r²SCAN predicts that NaBaP3O9 in P212121 has a calculated band gap of 6.26 eV. As measured, MnTbO3 (Pnma) has an electronic permittivity of 5.07 (orthorhombic distorted perovskite, single crystal, along a, infrared reflectivity). HSE predicts that MnTbO3 in Pnma (at the r2SCAN+D4 geometry) (remark: on the structure from r²SCAN+D4) has an electronic permittivity of 4.93. As measured, Cr5B3 (I4/mcm) has a volume of 9.18 Å³/atom (diffraction). MS2 predicts that Cr5B3 in I4/mcm has a volume of 9.0 Å³ per atom. HSE06+D3 gives Re2C in P63/mmc a volume of 11.1 Å³ per atom. When SnSe (Pnma) is measured, the shear modulus is 16 GPa (α), the Young's modulus is 39 GPa (α) and the Poisson's ratio is 0.37 (ultrasonic pulse echo). r²SCAN predicts that orthorhombic SnSe in Pnma has an isotropic shear modulus of 15.9 GPa, an isotropic Young's modulus of 39.1 GPa, an isotropic Poisson's ratio of 0.226, an elastic constant C11 of 39.0 GPa, an elastic constant C12 of 8.8 GPa and an elastic constant C13 of 12.1 GPa. Experimentally, VCl2 (P-3m1) has a = 3.601, c = 5.835 Å (CdI2 type). r²SCAN0 predicts that 1T-VCl2 has a lattice constant a of 3.614 Å and a lattice constant c of 6.100 Å. Measurements on Ga3Co (P42/mnm) find a formation enthalpy of -118 kJ/mol, or -0.305 eV per atom (give or take 0.023, by high-temperature direct synthesis calorimetry). PBE+D3 gives Ga3Co in P42/mnm a formation energy of -0.28 eV per atom. Experimentally, IrSi3 (P63mc) has a = 4.35, c = 6.63 Å (hexagonal). optB86b-vdW predicts that IrSi3 in P63mc has a lattice constant a of 4.774 Å and a lattice constant c of 6.364 Å. r²SCAN+rVV10 predicts that C15 ZrCr2 in Fd-3m has a cohesive energy of 4.37 eV per atom. Measurements on Pb7Bi4Se13 (C2/m) find a volume of 28.43 Å³/atom (100 K, diffraction). r²SCANh gives Pb7Bi4Se13 in C2/m a volume of 29.7 Å³ per atom. r²SCAN0 gives double perovskite NbYbSr2O6 a formation energy of -3.40 eV per atom. Experimentally, CdO (Fm-3m) has a = 4.7 Å. AM05 gives rock-salt CdO a lattice constant a of 4.695 Å. When Na3VB6O13 (P212121) is measured, a = 7.736, b = 10.188, c = 12.57 Å (273 K, diffraction, on the paper's own axes). GGA-PBEsol predicts that Na3VB6O13 in P212121 has a lattice constant a of 7.678 Å, a lattice constant b of 10.229 Å and a lattice constant c of 12.573 Å. In experiments on VBiO4 (I41/amd), the volume is 14.63 Å³/atom (diffraction). revPBE+D3 gives zircon-type VBiO4 a volume of 14.5 Å³ per atom. Experimentally, Ru2CeSi2 (I4/mmm) has a volume of 17.15 Å³/atom (diffraction). OFR2 predicts that Ru2CeSi2 in I4/mmm has a volume of 16.7 Å³ per atom. Experimentally, V4GaSe8 (rhombohedral lacunar spinel, R3m) has a saturation moment per atom of 0.06462 μB (single crystal, in a saturating field, SQUID magnetometry). BEEF-vdW predicts that cubic V4GaSe8 has a net magnetic moment of 0.38 μB per atom.